## LiCo₂Se₂ [Cmcm]
DFT-r2SCAN results
net magnetization: 0.00 μB/atom

## RbSnSb [P6₃mc]
r²SCAN+rVV10 results
net magnetization: 0.00 μB/atom

## HgF₂ [I4₁/amd]
DFT-PBE results
net magnetization: 0.00 μB/atom

## rock-salt YN [Fm-3m]
DFT-PBE results
net magnetization: 0.00 μB/atom

## CuMoCl₅ [C2/m]
r²SCAN+rVV10 results
net magnetization: 0.00 μB/atom

## Ba₂FeReO₆ [I4/mmm]
r²SCAN+U results
net magnetization: 0.30 μB/atom
experimental value: saturation moment per atom = 0.3 μB (high-field magnetization)

## TaSe2 [P6322]
DFT-PBE results
net magnetization: 0.00 μB/atom

## Na₂CuSiO₄ [P4₂/m]
DFT-r2SCAN results
net magnetization: 0.12 μB/atom

## Na₂MgC₄ [P4₂/nmc]
DFT-r2SCAN results
net magnetization: 0.00 μB/atom

## V₃Re₃Os₂B₄ [Pm]
DFT-r2SCAN results
net magnetization: 0.00 μB/atom

## KLa₂Te₂ [P4/nmm]
DFT-r2SCAN results
net magnetization: 0.06 μB/atom

## Mn₂Au₅ [C2/m]
DFT-r2SCAN results
net magnetization: 0.00 μB/atom